First-principles data

Crystal	Space group	System	Functional	Remark	Average volume per atom [Å³ per atom]	experimental value
NaScCu2Cl6	R-3, No. 148	-	AM05	-	23	-
BaZnAl3	I4mm, No. 107	-	MS-PBEl	-	23	-
CaY4	I4/m, No. 87	-	DFT-PBEsol	-	32	-
TaWRu3	Cmcm	-	PET-MAD-S 1.6 (machine-learned potential)	-	15	-
Fr6S2IBr	P-6m2, No. 187	-	DFT-r2SCAN	-	55	-
TaNbW10	P-1	-	DFT-HSE06	-	16	-
Rh5Ni	P4/mmm, No. 123	uniaxial strain ε = +1% along [001]	r2SCAN-L	-	14	-
Hf2TaNbC4	Pmm2, No. 25	-	DFT-HSE06	-	12	-
Ca3PbO5	P-43m, No. 215	-	DFT (LDA)	-	16	-
BaMg2Cu2	Fmmm, No. 69	-	DFT-PBEsol	-	23	-
Nb3CON	Imm2	-	DFT-PBEsol	-	11	-
gallium antimonate	F-43m, No. 216	-	DFT-r2SCAN	doubtful: two programs disagree under PBEsol	25	-
anatase-type SnO2	I41/amd	-	DFT (LDA)	-	14	SnO2 (P42/mnm): volume 11.91 Å³/atom (diffraction)
In2Al2SbAs3	P-4m2, No. 115	-	PBEsol+D3(BJ)-ATM	-	26	-
Zr2VB4	Immm, No. 71	-	DFT-PBEsol	-	11	-
Mn8N	Fm-3m	-	HISS	doubtful	17	-